When Br substituting for S (next to 3 Re) in MoRe3S4Te4 (R3m) (1 in 8) is calculated with GGA-PBEsol, the substitution energy is 1.58 eV.

When Al₃GaTe₂Se₂ (C2) is calculated with GGA-PBEsol, the calculated band gap is 0.00 eV.

When the (110) surface of zinc-blende GaP (F-43m) (11.5 Å film) is calculated with PBE+D4, the calculated smallest direct gap is 1.780 eV. When bulk GaP (F-43m) is measured, the smallest direct gap is 2.78 eV (E0 end point of the alloy series).

When a neutral missing C atom (site 2 of 4) in Al₃V₃C₄O₄ (Pm) (28-atom supercell, elemental reference states) is calculated with r²SCAN (remark: doubtful: it includes the strain energy of another functional's geometry), the formation energy is 1.35 eV.